Task: estimate the r²SCAN+D4 result for Ge<sub>2</sub>Se<sub>3</sub> [R-3m, rhombohedral].
Answer: E<sub>f</sub> -0.19 eV per atom

Q: What does r²SCAN give for the (011) surface of KCuScTe3 [Cmcm] (remark: perhaps lowered by a distortion)?
A: The surface energy per unit area is 0.28 J/m².

Task: estimate the r²SCAN+rVV10 result for Y5SbTe4 [I4/m].
Answer: magnetic moment 0.00 μB/atom

Task: estimate the r²SCAN result for Bi<sub>3</sub>In<sub>2</sub>Ba<sub>2</sub> [C2/m, monoclinic].
Answer: RMS Fermi velocity v<sub>F</sub>,rms 4.71 10⁵ m/s, ħω_p,a 1.17 eV, plasma frequency ω<sub>p</sub> along b 2.15 eV and c-axis plasma energy ħω_p 0.92 eV

Task: estimate the an index that was given by hand result for AlNi<sub>3</sub>O<sub>6</sub> [R3, rhombohedral] (gap: HSE06, wavelength: 248, period: 100, width: 30, height: 150) (remark: with an index that was given by hand).
Answer: wire-grid polarisation extinction ratio for 248 nm light 16.4 dB, transmission of the wire grid at 248 nm 45 %, refractive index n of the film at 248 nm 1.74 and extinction coefficient κ of the film at a wavelength of 248 nm 1.21

Task: estimate the r²SCAN result for ilmenite-type magnesium metagermanate (NM calculation).
Answer: modulus of rigidity (G) 109 GPa and Young's modulus (Y) 274 GPa

Task: estimate the r²SCANh result for orthorhombic perovskite SZO [Pnma, orthorhombic].
Answer: V/N 13.8 Å³ per atom
Experiment gives it a volume of 13.79 Å³/atom (diffraction).

Task: estimate the r²SCAN result for half-Heusler AlLiSi (110).
Answer: surface energy per unit area 0.93 J/m²

Task: estimate the r²SCAN result for BeHg<sub>4</sub>Se<sub>5</sub> (110) [I-4, tetragonal].
Answer: surface energy per unit area 0.30 J/m²

Q: What does r²SCAN give for Ta<sub>2</sub>Hf<sub>2</sub>C<sub>3</sub> [R-3m, rhombohedral]?
A: The computed band gap is 0.00 eV.

Q: What does r²SCAN+rVV10 give for spinel magnesium indium sulfide?
A: The max. principal κ<sub>L</sub> (300 K, BTE, r2SCAN) is 7.02 W m⁻¹ K⁻¹ and the κ<sub>L</sub>/κ<sub>L</sub>,bulk for 50 nm grains at 300 K (r2SCAN+vdW) is 35.9 %.

Task: estimate the r²SCAN result for SnTi<sub>2</sub>Hf (001) [Cmcm, orthorhombic].
Answer: surface energy per unit area 1.75 J/m²

Q: What does Boltzmann equation in the hybrid HSE06 give for larnite (C2S) (temperature: 300)?
A: The average κ<sub>L</sub> at 300 K (HSE06, BTE) is 2.44 W m⁻¹ K⁻¹, the min. principal κ<sub>L</sub> (300 K, BTE, HSE06) is 2.18 W m⁻¹ K⁻¹, the κ<sub>ph</sub> anisotropy ratio (max/min, 300 K, HSE06-BTE) is 1.30, the mean relative phonon linewidth at 300 K (BTE, HSE06) is 3.25 % and the proportion of lattice thermal conductivity due to interband phonon tunnelling at 300 K (Boltzmann transport, HSE06) is 28.69 %.

Q: What does r²SCAN give for Cu<sub>3</sub>Zr<sub>4</sub> [I4/mmm, tetragonal]?
A: The ρ<sub>ph</sub>(300 K) along the best-conducting direction (r2SCAN, SOC-corrected where applicable) is 34.54 micro-ohm cm.

Task: estimate the r²SCAN+U+rVV10 result for Sr2VCl6 [C2/m] (remark: the magnetic order is undecided).
Answer: maximum local magnetic moment 2.52 μB, μ_0M_s 0.15 T and energetic preference for ferromagnetism over the lowest-lying alternative ordering 0.0 meV per magnetic atom

Q: What does r²SCAN+U give for Na2CuFeO4 [P2/m]?
A: The modulus of rigidity (G) is 61 GPa and the Young's modulus (Y) is 150 GPa.

Task: estimate the AMSET without the carriers' screening of phonons (r²SCAN's bands fitted to HSE06's, with spin-orbit coupling) result for skutterudite Ir<sub>2</sub>Sn<sub>3</sub>S<sub>3</sub>.
Answer: p-type carrier mobility at 600 K computed with AMSET 144 cm² V⁻¹ s⁻¹, peak thermoelectric power factor (PF) for holes calculated with AMSET at 600 K 8.0 μW/(cm K²), AMSET-predicted Seebeck coefficient α at n<sub>h</sub> = 10¹⁹ cm⁻³ and T = 600 K 202 μV K⁻¹, dimensionless figure of merit at 600 K, optimized over hole concentration, for an assumed phonon thermal conductivity 0.37, AMSET-calculated p-type mobility at 600 K along the axis with the second-highest mobility 143 cm² V⁻¹ s⁻¹ and inverse hole lifetime due to polar phonons in the impurity-free crystal at 600 K 48.3 per ps

Q: What does r²SCAN+U give for V<sub>3</sub>Fe<sub>2</sub>ZnO<sub>11</sub> [P-1, triclinic]?
A: The maximum local magnetic moment is 3.86 μB, the μ_0M_s is 0.00 T and the energetic preference for ferromagnetism over the lowest-lying alternative ordering is -6 meV per magnetic atom.

Task: estimate the HSE06 result for TiCa<sub>4</sub>N<sub>4</sub> [P-1, triclinic].
Answer: E<sub>f</sub> -1.17 eV per atom

Task: estimate the the Boltzmann equation for a metal (on r²SCAN's electron-phonon coupling, with PBEsol's spin-orbit correction) result for AlOs [Pm-3m, cubic].
Answer: electron mean free path λ at 300 K (r2SCAN, with any SOC correction) 8.0 nm, r2SCAN electron-phonon resistivity at 300 K, SOC-corrected where applicable 8.09 micro-ohm cm, r2SCAN resistivity of a square wire of width 8 nm at 300 K, including any spin-orbit correction 14.7 micro-ohm cm, electron transport relaxation time τ<sub>tr</sub> at 300 K (Drude model, r2SCAN, incl. any SOC correction) 9.8 fs, maximum-to-minimum directional resistivity ratio from r2SCAN with any spin-orbit coupling correction 1.00 and ρ<sub>ph</sub>(300 K) along the best-conducting direction (r2SCAN, SOC-corrected where applicable) 8.09 micro-ohm cm

Q: What does r²SCAN give for orthorhombic zinc germanium nitride (210)?
A: The surface energy per unit area is 1.93 J/m².

Q: What does r²SCAN give for In2SnO5 [I41/amd]?
A: The V/N is 15.3 Å³ per atom.

Q: What does r²SCAN give for Au<sub>2</sub>SbS<sub>2</sub> [C2/m, monoclinic]?
A: The V/N is 25.4 Å³ per atom.

Task: estimate the r²SCAN result for Sn3SiO8 [P3221].
Answer: E<sub>f</sub> -1.84 eV per atom